Computed values

We ran DFT-PBE on the (10-10) surface of 2H-aluminium nitride (10.8 Å thick film) and found that its ionization potential (IP) is 5.74 eV. Experiment gives AlN (P63mc) an ionisation energy of 9.5 eV (air-exposed epitaxial film, unchanged after sputter and anneal, synchrotron ARUPS).

We ran DFT-PBEsol on YScGeSiO7 [P1] and found that its shear sound speed (polycrystalline) is 3.564 km/s and its elastic Debye temperature θ_D is 511.5 K.

When a substitutional arsenic impurity at the germanium site in ordered Si1.5Ge0.5C [I-4m2] (1/5 substitution) is calculated with MACE-MPA-0 (machine-learned potential) (remark: doubtful: it relaxed to a cell whose proportions differ from the given one's by over 8%), the substitution energy E_sub is -0.21 eV.

When cesium selenide (Cs2Se3) [Cmc21] is calculated with DFT-PBE, the calculated band-gap energy is 0.76 eV.

When Si2CGe [I-42d] is calculated with DFT-PBEsol, the E_form is 0.10 eV/atom.

When the (0001) surface of quartz (silicon(IV) oxide) [P3221] (7.3 Å thick film) is calculated with HSE06@PBE, the calculated band-gap energy is 5.54 eV. As measured, bulk SiO2 (quartz, P3121) has a band gap of 9.0 eV (approximate).

When ordered Ga1.5Al0.5O3 [R3] is calculated with SevenNet-0 (machine-learned potential), the volume is 9.7 Å^3/atom.

We ran DFT-r2SCAN on a substitutional carbon impurity at the nitrogen site (site 8 of 8) in SnGeSiN4 [Pm] (6.25% C substitution) and found that its net spin magnetic moment per cell is 1 μ_B and its largest local magnetic moment (spin contribution) is 0.458 μ_B.

We ran DFT-PBE on a neutral germanium-site vacancy in GeSi4C [P3m1] (24-atom supercell, referenced to the pure elements) (remark: doubtful: it includes the strain energy of another functional's geometry) and found that its formation energy is 3.22 eV.

We ran PET-MAD-S 1.6 (machine-learned potential) on InGa2Al2As5 [R3m] and found that its E_form is -0.48 eV/atom.

When the (0 0 1) surface of Fe-Co compound FeCo4 [C2/m] (10.5 Å thick film) is calculated with DFT-PBEsol, the near-Fermi-level density of states (DOS, window half-width ≈ 0.2 eV) is 1.065 states/eV per atom, the near-E_F spin polarization is -65.43 % and the largest local magnetic moment (spin contribution) is 2.434 μ_B.

When the (11-20) surface of ordered InP0.6As0.4 [R3m] (8.4 Å thick film) is calculated with DFT-PBEsol, the calculated band-gap energy is 1.08 eV. As measured, InP0.6As0.4 (alloy, F-43m) has a band gap of 0.93 eV (film, 4 K, photoluminescence).